Calculated properties

Q: What does PBE+D3 give for BaCrO4 in Pnma?
A: The a-axis lattice constant is 9.074 Å, the cell parameter along the b axis is 5.585 Å and the cell parameter along the c axis is 7.348 Å.
When it is measured, a = 9.117, b = 5.526, c = 7.335 Å (powder X-ray diffraction at ambient conditions, on the paper's own axes).

Task: estimate the HSE result for the sodium ytterbium sulfide NaYbS2 in R-3m.
Answer: a-axis lattice constant 3.923 Å and cell parameter along the c axis 19.834 Å
In the lab, it shows a = 3.904 Å (tabulated as the in-plane octahedron edge).

Q: What does PBE+D3 give for CrB-type NiB?
A: The a-axis lattice constant is 2.909 Å, the cell parameter along the b axis is 7.311 Å and the cell parameter along the c axis is 2.956 Å.
When it is measured, a = 2.925, b = 7.396, c = 2.966 Å (diffraction, on the paper's own axes).

Q: What does OFR2 give for CaCl2-type CaBr2?
A: The a-axis lattice constant is 6.467 Å, the cell parameter along the b axis is 6.848 Å and the cell parameter along the c axis is 4.273 Å.
Experiment gives it a = 6.584, b = 6.871, c = 4.342 Å (diffraction, on the paper's own axes).

Q: What does B3LYP give for B2 ZrRu in Pm-3m?
A: The a-axis lattice constant is 3.286 Å.
Measurements on ZrRu (Pm-3m) find a = 3.25 Å (diffraction).

Q: What does r²SCAN+D3 give for YFe3 intermetallic in R-3m?
A: The a-axis lattice constant is 5.158 Å and the cell parameter along the c axis is 24.258 Å.
Experiment gives YFe3 (R-3m) a = 5.133, c = 24.6 Å (PuNi3 type).

Task: estimate the r²SCAN+D3 result for Bi4O3(BO3)2 in P2_1/c.
Answer: a-axis lattice constant 11.099 Å, cell parameter along the b axis 6.585 Å, cell parameter along the c axis 11.044 Å and ∠(a, c) 90.96 deg

Q: What does r²SCAN0 give for Pb5S2I6 in C2/m?
A: The a-axis lattice constant is 14.727 Å, the cell parameter along the b axis is 4.482 Å, the cell parameter along the c axis is 14.806 Å and the ∠(a, c) is 98.51 deg.
In experiments on it, a = 14.338, b = 4.437, c = 14.552 Å (single crystal, single-crystal X-ray diffraction, on the paper's own axes).